Calculated properties

- Cs3GdO5Rb4 in P1, no. 1: r2SCAN volume 26.3 Å³/atom
- Co3Gd in R-3m, no. 166: r2SCAN volume 14.9 Å³/atom
- UWO6 in Amm2: r2SCAN+D4 volume 16.1 Å³/atom
- LaRhSi2 in Cmcm, no. 63: r2SCAN+rVV10 volume 19.2 Å³/atom
- BHO4Zn2 in P21, no. 4: r2SCAN+rVV10 volume 11.2 Å³/atom
- O4TiZn2 in Imma, no. 74: r2SCAN volume 10.8 Å³/atom [experimental value: O4TiZn2 (P4322): volume = 10.81 Å³/atom (diffraction)]
- BiLiZr in P4/nmm, no. 129: r2SCAN+rVV10 volume 24.3 Å³/atom
- TmRhS3 in R-3: r2SCAN volume 20.0 Å³/atom
- Al3Ra in Cmcm, no. 63: r2SCAN volume 27.7 Å³/atom
- BaSrPtAl in P3m1: r2SCAN+rVV10 volume 36.4 Å³/atom
- AsO5RaTa in Pnma, no. 62: r2SCAN volume 16.7 Å³/atom
- NOScZn in P3m1, no. 156, spin polarization neglected: HSE06+D3 volume 11.6 Å³/atom